Computed values

Within evGW0@r2SCAN, C<sub>2</sub>F<sub>6</sub>Se (P2<sub>1</sub>/m) is found to have a theoretical minimum direct band gap of 6.714 eV.

S (sulphur) (C2/c) was studied in HSE06+D3, where its theoretical minimum direct band gap equals 3.151 eV and its hole conductivity effective mass (directional harmonic mean) equals 0.632 m_e.

ordered WS<sub>0.5</sub>SeTe<sub>0.5</sub> (P3m1) ((0001)-plane biaxial strain: -0.8%) was studied in rev-vdW-DF2, where its theoretical minimum direct band gap equals 0.924 eV.

Within HSE06, Hf<sub>2</sub>ZrGeO<sub>8</sub> (Cmmm) is found to have a theoretical minimum direct band gap of 4.169 eV.

Sc<sub>2</sub>SeTe<sub>2</sub> (R-3m) ((0001)-plane biaxial strain: +0.8%) was studied in sX-LDA, where its theoretical minimum direct band gap equals 1.555 eV.

Within evGW0@r2SCAN, ordered CaZn<sub>2</sub>S<sub>2.5</sub>Te<sub>0.5</sub> (P3) is found to have a theoretical minimum direct band gap of 3.554 eV.

Within HLE17, Hg<sub>3</sub>PbS<sub>2</sub>Se<sub>2</sub> (Cmm2) is found to have a theoretical minimum direct band gap of 1.327 eV.

Within DD-r2SCANH, C4H10Se (P1) (on the lattice of C4H10S) is found to have a theoretical minimum direct band gap of 6.162 eV.

ordered Ga<sub>0.25</sub>In<sub>0.75</sub>P<sub>0.5</sub>Sb<sub>0.5</sub> (Amm2) was studied in HISS, where its theoretical minimum direct band gap equals 0.638 eV and its hole conductivity effective mass (directional harmonic mean) equals 0.131 m_e.

Sr5Bi2OTe (P4/mmm) was studied in HSE06, where its theoretical minimum direct band gap equals 1.411 eV.

Within HSE06, Ag<sub>2</sub>MgSnS<sub>4</sub> (I-42m) is found to have a theoretical minimum direct band gap of 1.675 eV.

CdMg<sub>5</sub>S<sub>6</sub> (P3m1) was studied in PBEsol, where its theoretical minimum direct band gap equals 2.254 eV.

Within CAM-B3LYP, Pt<sub>5</sub>PdS<sub>12</sub> (C2/m) is found to have a theoretical minimum direct band gap of 3.789 eV.

CsGeTaS<sub>5</sub> (P-1) (under an applied pressure of 2 GPa) was studied in WC, where its theoretical minimum direct band gap equals 0.812 eV.

ZrS2I2 (P-1) was studied in HSE06+D3, where its theoretical minimum direct band gap equals 2.219 eV.

Within B1WC, Mg3CrO6 (R3) is found to have a theoretical minimum direct band gap of 2.215 eV.

Within LDA, C<sub>2</sub>H<sub>6</sub>N<sub>4</sub>Se<sub>2</sub> (P2<sub>1</sub>/c) ((001) in-plane biaxial strain of +1.5%, no out-of-plane cell relaxation) is found to have a theoretical minimum direct band gap of 1.301 eV.

tetragonal zircon BVO (I4<sub>1</sub>/amd) (+2.25% uniaxial deformation along [001], cell otherwise fixed) was studied in HSEsol, where its theoretical minimum direct band gap equals 3.862 eV.

Within optB88-vdW, SrPtCl6 (R-3m) (on the lattice of SrPtBr6) is found to have a theoretical minimum direct band gap of 1.812 eV.

Pb3ZnS4 (Pmm2) was studied in r²SCAN, where its theoretical minimum direct band gap equals 0.817 eV.

Cd<sub>3</sub>SiS<sub>2</sub>F<sub>6</sub> (P-3m1) was studied in DD-r2SCANH, where its theoretical minimum direct band gap equals 5.276 eV.

Within GW (G0W0@r2SCAN), In<sub>2</sub>GaBNP<sub>3</sub> (P1) ((010)-plane biaxial strain: -2%) is found to have a theoretical minimum direct band gap of 0.640 eV.

ordered Mg<sub>0.25</sub>Cd<sub>0.75</sub>Se<sub>0.5</sub>Te<sub>0.5</sub> (P3m1) was studied in HSE06, where its theoretical minimum direct band gap equals 1.349 eV.

LiIn<sub>2</sub>Te<sub>3</sub>I (Cm) was studied in HSE06, where its theoretical minimum direct band gap equals 1.993 eV and its hole conductivity effective mass (directional harmonic mean) equals 0.526 m_e.

C<sub>5</sub>FeSe<sub>5</sub> (C2/c) ((100)-plane biaxial strain: +2%) was studied in DD-RSH-CAM, where its theoretical minimum direct band gap equals 2.875 eV.

Within r2SCAN+rVV10, C<sub>10</sub>H<sub>4</sub>F<sub>2</sub>O<sub>2</sub>S (Pnma) (under an applied pressure of 1.5 GPa) is found to have a theoretical minimum direct band gap of 3.693 eV.

Within DD-RSH-CAM, LiNCO (R3m) is found to have a theoretical minimum direct band gap of 8.963 eV.

Within r²SCAN, BaCaZnP<sub>2</sub> (Cmc2<sub>1</sub>) is found to have a theoretical minimum direct band gap of 1.033 eV.

Within HSE06+D3(BJ), C<sub>20</sub>H<sub>17</sub>N<sub>3</sub>O<sub>3</sub> (P1) (under an applied pressure of 1.5 GPa) (remark: doubtful: the cell isn't fully relaxed) is found to have a theoretical minimum direct band gap of 4.223 eV.

Within HSE06+D3(BJ), Pd<sub>3</sub>Sb<sub>2</sub>S<sub>8</sub> (P-3m1) (keeping the Pd<sub>3</sub>V<sub>2</sub>S<sub>8</sub> lattice) is found to have a theoretical minimum direct band gap of 0.969 eV.

Within SCAN0, Ag<sub>2</sub>GeS<sub>3</sub> (Cmc2<sub>1</sub>) is found to have a theoretical minimum direct band gap of 2.702 eV. Measurements on it find a smallest direct gap of 2.13 eV (powder, UV-vis diffuse reflectance).

Within HSE06, Al<sub>2</sub>NP (R3m) (under an applied pressure of 2 GPa) is found to have a theoretical minimum direct band gap of 0.326 eV.